Computed values

In3AlO6 in R3, under +5.4% shear between [1-100] and [0001]
functional: PBE
effective mass of electrons: 0.19 m₀

InGa4AlP6 in Cm, (100) plane strained biaxially by +0.5%
functional: HSE06@PBE
calculated minimum direct energy gap: 2.141 eV

Ag5LiF6 in P-3m1, at the lattice parameters of Na5LiF6
functional: PBE
remark: doubtful
D(E) averaged from about 0.4 eV below to about 0.4 eV above EF: 0.115 states/eV per atom

defect chalcopyrite CdGa2Se4
functional: PBE
remark: without LO-TO splitting
maximum zone-center phonon frequency (no LO-TO splitting): 240 1/cm
measured: highest zone-centre phonon = 257 cm⁻¹ (single crystal, room-temperature Raman)

V2STe2 in P3m1
functional: r²SCAN
remark: doubtful: the cells may be in different spin or electronic states, so their differences needn't come from the stated change
D(E) averaged from about 0.4 eV below to about 0.4 eV above EF: 0.577 states/eV per atom
largest local magnetic moment (spin contribution): 1.949 Bohr magnetons

Cs2Pb2F3I3 in Pmm2
functional: PBE
remark: doubtful
directional harmonic mean hole mass ⟨1/mh*⟩⁻¹: 1.072 m₀

Mg5ZnO6 in P31m, (10-10) plane strained biaxially by +2%
functional: r²SCAN
lattice parameter c: 5.184 Å
mass per unit volume: 3.257 g/cm³
avg. NN distance rNN: 1.977 Å
shortest Mg nearest-neighbour distance: 1.972 Å
largest Mg–ligand distance in the first coordination shell: 1.997 Å
strain along the (10-10) plane normal: -1.849 %

PCl5 in P21/c
functional: PBE+D3(BJ)
remark: doubtful
lattice parameter a: 6.359 Å
b lattice parameter: 11.68 Å
lattice parameter c: 10.76 Å
lattice angle β of the conventional cell: 119.2 degrees

CuGe2SnO5 in P3m1, +1% biaxial strain in the (0001) plane
functional: rev-vdW-DF2
volume: 15 Å3/atom

Mn6InGaC2 in Fm-3m, opposite spins on successive (111) layers
functional: PBEsol
magnetization M: 0.0 μ_B/atom

Sn3GeO8 in C2/m, -2.4% uniaxial strain along [010], other dimensions held
functional: PBE0@PBE
calculated minimum direct energy gap: 3.805 eV

Li2TaNbO6 in R3, +1% biaxial strain in the (0001) plane
functional: PBE
remark: doubtful
effective mass of electrons: 1.40 m₀

InGaSe2, nanosheet
functional: HSE06@PBE
remark: doubtful
ionisation energy: 6.3 eV

Ba2LaSbO6 in R-3, (0001) plane strained biaxially by +1%
functional: PBE
volume: 17 Å3/atom

TaCuBr2F in Pmmm
functional: PBEsol
remark: doubtful: a missing or small moment may come from starting with too little spin, or none
D(E) averaged from about 0.2 eV below to about 0.2 eV above EF: 0.545 states/eV per atom

SrPbZrTiO6 in Pm
functional: B3LYP
calculated band gap Eg: 4.5 eV